hexagonal CsBaSb (space group P6_3/mmc) / DFT-HSE06 / stiffness matrix element C44 18.54 GPa / Hill-averaged Poisson ratio 0.219 / longitudinal wave speed cL in a polycrystal 2.871 km s⁻¹ / transverse elastic wave velocity in the polycrystal 1.722 km s⁻¹ / elastic Debye temperature θD 162.6 K
trigonal HfZrNi2Au2Al2 (space group P-3m1), m/n superlattice, m = 2, n = 2 / PET-OMat-S (machine-learned potential) / stiffness matrix element C44 58.50 GPa / Hill-averaged Poisson ratio 0.323 / longitudinal wave speed cL in a polycrystal 4.543 km s⁻¹ / transverse elastic wave velocity in the polycrystal 2.325 km s⁻¹ / elastic Debye temperature θD 303.8 K
PtAuAg2 (space group R3m) / EAM (force field) / stiffness matrix element C44 28.67 GPa / Hill-averaged Poisson ratio 0.378 / longitudinal wave speed cL in a polycrystal 3.402 km s⁻¹ / transverse elastic wave velocity in the polycrystal 1.508 km s⁻¹ / elastic Debye temperature θD 199.9 K
rhombohedral Ag2AlGaO4 (space group R-3m), m/n superlattice, m = 1, n = 1 / MACE-MPA-0 (machine-learned potential) / stiffness matrix element C44 28.80 GPa / Hill-averaged Poisson ratio 0.317
tetragonal Sr4SbBiO (space group I4mm) / MACE-MPA-0 (machine-learned potential) / stiffness matrix element C44 20.88 GPa / highest zone-center phonon frequency of the computed cell 248.9 cm⁻¹ / Hill-averaged Poisson ratio 0.243 / longitudinal wave speed cL in a polycrystal 3.713 km s⁻¹ / transverse elastic wave velocity in the polycrystal 2.165 km s⁻¹ / elastic Debye temperature θD 226.2 K
rhombohedral Zn2Cd2SeTe3 (space group R3m), m/n superlattice, m = 2, n = 2 / Stillinger-Weber (force field) / stiffness matrix element C44 20.87 GPa / highest zone-center phonon frequency of the computed cell 292.5 cm⁻¹ / Hill-averaged Poisson ratio 0.303 / longitudinal wave speed cL in a polycrystal 3.761 km s⁻¹ / transverse elastic wave velocity in the polycrystal 1.999 km s⁻¹ / elastic Debye temperature θD 215.1 K
rhombohedral AuIn4Sb (space group R-3m) / PET-OMat-S (machine-learned potential) / stiffness matrix element C44 4.47 GPa / Hill-averaged Poisson ratio 0.424 / longitudinal wave speed cL in a polycrystal 2.535 km s⁻¹ / transverse elastic wave velocity in the polycrystal 0.920 km s⁻¹ / elastic Debye temperature θD 101.5 K
tetragonal HgGeSb2 (space group I-42d) / SevenNet-l3i5 (machine-learned potential) / stiffness matrix element C44 12.98 GPa / Hill-averaged Poisson ratio 0.358 / longitudinal wave speed cL in a polycrystal 2.740 km s⁻¹ / transverse elastic wave velocity in the polycrystal 1.288 km s⁻¹ / elastic Debye temperature θD 134.8 K
tetragonal Au2ZnGeTe4 (space group I-4) / PET-OMat-S (machine-learned potential) / stiffness matrix element C44 24.02 GPa / highest zone-center phonon frequency of the computed cell 190.7 cm⁻¹ / Hill-averaged Poisson ratio 0.325 / longitudinal wave speed cL in a polycrystal 3.118 km s⁻¹ / transverse elastic wave velocity in the polycrystal 1.586 km s⁻¹ / elastic Debye temperature θD 168.5 K
wurtzite GaAs / DFT-r2SCAN / stiffness matrix element C44 38.19 GPa / Hill-averaged Poisson ratio 0.233 / empirically predicted hardness HV 7.069 GPa / longitudinal wave speed cL in a polycrystal 5.049 km s⁻¹ / transverse elastic wave velocity in the polycrystal 2.978 km s⁻¹ / elastic Debye temperature θD 346.7 K [expt.: GaAs (F-43m): Poisson's ratio = 0.24, Vickers hardness = 6.8 GPa (load 0.5 N, 295 K), longitudinal speed of sound = 5.2 km/s (293 K), transverse speed of sound = 3.35 km/s (single crystal, 300 K, piezoelectrically active shear mode), Debye temperature = 358 K (single crystal, 200 K, calorimetric)]
tetragonal Zn2VS4 (space group I-4) / SevenNet-l3i5 (machine-learned potential) / stiffness matrix element C44 25.69 GPa / highest zone-center phonon frequency of the computed cell 365.1 cm⁻¹ / Hill-averaged Poisson ratio 0.275 / longitudinal wave speed cL in a polycrystal 4.367 km s⁻¹ / transverse elastic wave velocity in the polycrystal 2.434 km s⁻¹ / elastic Debye temperature θD 290.2 K
hexagonal KInO2 (space group P6_3/mmc) / SevenNet-0 (machine-learned potential) / stiffness matrix element C44 27.03 GPa / Hill-averaged Poisson ratio 0.297 / longitudinal wave speed cL in a polycrystal 5.175 km s⁻¹ / transverse elastic wave velocity in the polycrystal 2.778 km s⁻¹ / elastic Debye temperature θD 373.5 K
CaRhSi (space group P4/nmm) / PET-OMat-S (machine-learned potential) / stiffness matrix element C44 39.88 GPa / Hill-averaged Poisson ratio 0.218 / longitudinal wave speed cL in a polycrystal 5.003 km s⁻¹ / transverse elastic wave velocity in the polycrystal 3.006 km s⁻¹ / elastic Debye temperature θD 364.3 K
Nb4Pt (space group R-3m) / PET-MAD-S 1.6 (machine-learned potential) / stiffness matrix element C44 43.67 GPa / highest zone-center phonon frequency of the computed cell 204.8 cm⁻¹ / Hill-averaged Poisson ratio 0.366 / longitudinal wave speed cL in a polycrystal 4.539 km s⁻¹ / transverse elastic wave velocity in the polycrystal 2.084 km s⁻¹ / elastic Debye temperature θD 269.2 K
Mg2HgAs2 (space group P3m1) / PET-OMat-S (machine-learned potential) / stiffness matrix element C44 14.73 GPa / highest zone-center phonon frequency of the computed cell 234.5 cm⁻¹ / Hill-averaged Poisson ratio 0.377 / longitudinal wave speed cL in a polycrystal 3.479 km s⁻¹ / transverse elastic wave velocity in the polycrystal 1.546 km s⁻¹ / elastic Debye temperature θD 184.4 K
trigonal TiCrMo2C2N2 (space group P-3m1), m/n superlattice, m = 2, n = 2 / PET-OMat-S (machine-learned potential) / stiffness matrix element C44 200.3 GPa / Hill-averaged Poisson ratio 0.240 / longitudinal wave speed cL in a polycrystal 8.902 km s⁻¹ / transverse elastic wave velocity in the polycrystal 5.204 km s⁻¹ / elastic Debye temperature θD 806.4 K